{"compound": "Sr3Cu2Sc2O5S2", "space_group": "I4/mmm", "method": "r2SCANh", "calculated minimum vertical gap between the valence and conduction bands [eV]": 3.02, "lab value": "band gap = 3.14 eV (undoped)"}
{"compound": "CsCl-type RuGa", "method": "vdW-DF2", "total magnetic moment per atom [Bohr magnetons per atom]": 0.00}
{"compound": "K3Cr2P3S12", "space_group": "P21/c", "method": "r2SCAN0", "remark": "it relaxed far from the starting structure", "Cr spin moment [Bohr magnetons]": 2.84}
{"compound": "CdI2-type TiCl2", "method": "vdW-DF2", "remark": "it relaxed far from the starting structure", "formation enthalpy [eV per atom]": -1.72, "lab value": "formation enthalpy = -123.2 kcal/mol (CdI2 type, 298 K)"}
{"compound": "cubic Laves phase HfZn2", "method": "revTPSS", "total magnetic moment per atom [Bohr magnetons per atom]": 0.20}
{"compound": "Tl2SeO4", "space_group": "Pnma", "method": "GGA-PBE", "remark": "it relaxed far from the starting structure", "cell length a [angstrom]": 8.367, "b lattice parameter [angstrom]": 6.487, "c [angstrom]": 11.071, "lab value": "a = 7.939, b = 6.084, c = 10.965 Å (diffraction, on the paper's own axes)"}
{"compound": "P-phase NaNbO3", "space_group": "Pbcm", "system": "on the r2SCAN structure", "method": "PBEsol-1/2", "calculated minimum vertical gap between the valence and conduction bands [eV]": 4.17, "lab value": "smallest direct gap = 4.45 eV (295 K, spectroscopic ellipsometry)"}
{"compound": "BaGa4Se7", "space_group": "Pc", "system": "on the r2SCAN+rVV10 structure", "method": "G0W0@PBE", "calculated energy gap [eV]": 2.80, "lab value": "band gap = 2.73 eV"}
{"compound": "EuTiO3", "space_group": "Pm-3m", "method": "HSE06", "remark": "in its own antiferromagnetic order", "total magnetic moment per atom [Bohr magnetons per atom]": 0.00, "lab value": "EuTiO3 (I4/mcm): saturation moment per atom = 1.386 μB (powder, in a saturating field, 1.3 K, saturation magnetisation above 1.4 T)"}
{"compound": "Na2Ti3O7", "space_group": "P21/m", "method": "vdW-DF2", "cell length a [angstrom]": 8.724, "b lattice parameter [angstrom]": 3.839, "c [angstrom]": 9.382, "β [°]": 101.87}
{"compound": "PbAlO(BO3)", "space_group": "Pnma", "method": "PBE0", "cell length a [angstrom]": 7.121, "b lattice parameter [angstrom]": 5.747, "c [angstrom]": 7.990, "lab value": "a = 6.921, b = 5.713, c = 8.021 Å (diffraction, on the paper's own axes)"}
{"compound": "MoF5", "space_group": "C2/m", "method": "LDA", "total magnetic moment per atom [Bohr magnetons per atom]": 0.00}
{"compound": "HgCl2", "space_group": "Pnma", "system": "using the r2SCAN-rVV10 relaxed structure", "method": "DD-RSH-CAM with spin-orbit coupling", "calculated minimum vertical gap between the valence and conduction bands [eV]": 5.53, "lab value": "band gap = 4.4 eV"}
{"compound": "pyrite-type PtSb2", "method": "LAK", "formation enthalpy [eV per atom]": -0.47, "lab value": "formation enthalpy = -159.6 kJ/mol (powder, high-temperature direct synthesis calorimetry)"}
{"compound": "GaBr3", "space_group": "P21/c", "method": "r²SCAN", "V/N [Å^3/atom]": 34.9, "lab value": "volume = 32.76 Å³/atom (diffraction)"}
{"compound": "rutile SnO2", "method": "AM05", "incompressibility [GPa]": 187, "lab value": "bulk modulus = 200 GPa (cassiterite, isothermal)"}